Computed values

Ni3Sn [I4/mmm], -3% biaxial strain in the (110) plane
functional: SOGGA
volume: 12 Å³ per atom
measured: unstrained Ni3Sn (Fm-3m): volume = 13.37 Å³/atom (diffraction)

MoPt5 [P-62m, No. 189]
functional: EAM (force field)
volume: 15 Å³ per atom

KRbAuBr3Cl [Pm, No. 6]
functional: DFT-PBEsol
volume: 34 Å³ per atom

Cs3Bi3Te2SSe3 [Cm]
functional: hybrid DFT (HSE06)
volume: 36 Å³ per atom

La2GaAl2Ge [P-6m2, No. 187], +0.5% biaxial strain in the (0001) plane
functional: DFT (r2SCAN)
volume: 24 Å³ per atom

MgCdSnS3 [P3m1, No. 156], +0.5% biaxial strain in the (11-20) plane
functional: PET-OMat-S (machine-learned potential)
volume: 21 Å³ per atom

TaAgCo4 [F-43m]
functional: DFT-PBEsol
volume: 12 Å³ per atom

Mg3CdTe4 [P-43m], -1% uniaxial strain along [111]
functional: WC
volume: 34 Å³ per atom

Ta3MoW2B6 [C2, No. 5]
functional: DFT-PBEsol
volume: 11 Å³ per atom

In4GaAsSb4 [Imm2, No. 44], at 1.5 GPa
functional: PBE0
volume: 31 Å³ per atom

CoNiAgIr [Pmm2, No. 25], +0.5% uniaxial strain along [010]
functional: MS-PBEl
volume: 14 Å³ per atom

Hg5Se3Te2 [Imm2]
functional: hybrid DFT (HSE06)
volume: 32 Å³ per atom

CrIr5 [P-62m, No. 189]
functional: DFT-PBEsol
volume: 14 Å³ per atom

Cr3PtN [Pm-3m, No. 221]
functional: DFT-PBEsol
remark: not the ground state; doubtful
volume: 11 Å³ per atom

Ti6RuTe2 [P-62m]
functional: mBEEF
volume: 17 Å³ per atom

AlInGa2P3As [Cm, No. 8]
functional: hybrid DFT (HSE06)
volume: 22 Å³ per atom